Within MACE-MPA-0 (machine-learned potential), PbZnTe2 (R-3m, no. 166) (remark: without LO-TO splitting) is found to have a highest Γ-point phonon frequency of 112 1/cm.
Within Stillinger-Weber (force field), CdHg2Se3 (C222, no. 21) (remark: without LO-TO splitting) is found to have a highest Γ-point phonon frequency of 238 1/cm.
Within PET-MAD-S 1.6 (machine-learned potential), Pt3Cu (Pmmm) (at 2.5 GPa) (remark: without LO-TO splitting) is found to have a highest Γ-point phonon frequency of 204 1/cm.
Within PET-MAD-S 1.6 (machine-learned potential), VW2CN2 (Cm, no. 8) (remark: without LO-TO splitting) is found to have a highest Γ-point phonon frequency of 632 1/cm.
B2PN (P-4m2) (-2.4% biaxial strain in the (001) plane) was studied in PET-OMat-S (machine-learned potential) (remark: without LO-TO splitting), where its highest Γ-point phonon frequency equals 913 1/cm.
cubic GeS (Fm-3m, no. 225) (at a pressure of 15 GPa) was studied in PBEsol (remark: doubtful; without LO-TO splitting), where its highest Γ-point phonon frequency equals 123 1/cm.
Within PBE, GaAlBi2 (P3m1, no. 156) (uniaxial strain ∥ [0001]: -2.4%) (remark: without LO-TO splitting) is found to have a highest Γ-point phonon frequency of 282 1/cm.
Within PBE, In3Bi (Fm-3m, no. 225) (lattice parameters set to Li3Bi values) (remark: without LO-TO splitting) is found to have a highest Γ-point phonon frequency of 168 1/cm.
Within PBE+D3, wurtzite LiBr (P63mc, no. 186) (remark: without LO-TO splitting) is found to have a highest Γ-point phonon frequency of 358 1/cm. In the lab, LiBr (Fm-3m) shows a highest zone-centre phonon of 171 cm⁻¹ (film, 295 K, far-infrared transmission minimum).
Within MACE-MPA-0+D3(BJ) (machine-learned potential), Hf2SSe3 (P3m1, no. 156) (+2% isotropic strain within the (0001) plane) (remark: without LO-TO splitting) is found to have a highest Γ-point phonon frequency of 287 1/cm.
Within PBE+D3(BJ), W3MoS8 (P-6m2) (remark: without LO-TO splitting) is found to have a highest Γ-point phonon frequency of 467 1/cm.
Within SevenNet-l3i5 (machine-learned potential), Ba3HfSn2O9 (P4/mmm) (remark: without LO-TO splitting) is found to have a highest Γ-point phonon frequency of 682 1/cm.
Ga4SbAs2P (P-42m, no. 111) was studied in GFN1-xTB (tight binding) (remark: without LO-TO splitting), where its highest Γ-point phonon frequency equals 281 1/cm.
Within SevenNet-0 (machine-learned potential), SnHfO2S (P4/mmm, no. 123) (remark: without LO-TO splitting) is found to have a highest Γ-point phonon frequency of 466 1/cm.
Within LDA, InSnTe2 (P4/mmm, no. 123) (remark: without LO-TO splitting) is found to have a highest Γ-point phonon frequency of 106 1/cm.
Within SevenNet-l3i5 (machine-learned potential), MnCoNiPb (F-43m, no. 216) (remark: without LO-TO splitting) is found to have a highest Γ-point phonon frequency of 201 1/cm.
CaCdO2 (P4/mmm, no. 123) (+1.2% isotropic strain within the (001) plane) was studied in LDA (remark: without LO-TO splitting), where its highest Γ-point phonon frequency equals 430 1/cm.
Pt2BeSi (Fm-3m, no. 225) was studied in SevenNet-0 (machine-learned potential) (remark: without LO-TO splitting), where its highest Γ-point phonon frequency equals 251 1/cm.
Within PBE, a two-dimensional (2D) nanosheet of WPCl (in-plane εxx = εyy = +2%) (remark: without LO-TO splitting) is found to have a highest Γ-point phonon frequency of 366 1/cm.
Cu4HfSnO8 (P2/m, no. 10) was studied in SevenNet-l3i5 (machine-learned potential) (remark: without LO-TO splitting), where its highest Γ-point phonon frequency equals 678 1/cm.
Within PBE, rock-salt VN (Fm-3m, no. 225) (remark: without LO-TO splitting) is found to have a highest Γ-point phonon frequency of 359 1/cm.
Within PBEsol, LuGaO3 (P63/mmc, no. 194) (uniaxial strain ∥ [1-100]: -3.6%) (remark: without LO-TO splitting) is found to have a highest Γ-point phonon frequency of 694 1/cm.
Ti2SnSiO8 (Pmmm, no. 47) was studied in SevenNet-0 (machine-learned potential) (remark: without LO-TO splitting), where its highest Γ-point phonon frequency equals 814 1/cm.
Within CHGNet 0.3.0 (machine-learned potential), LaAlLu2O6 (Amm2) (remark: without LO-TO splitting) is found to have a highest Γ-point phonon frequency of 615 1/cm.